Benchmark for RbNp(SO4)2 (P21/c)

Volume: measured: 14.26 Å³/atom (296 K, diffraction) | calculated: r2SCAN 14.43 Å³/atom; r2SCAN+U 14.46 Å³/atom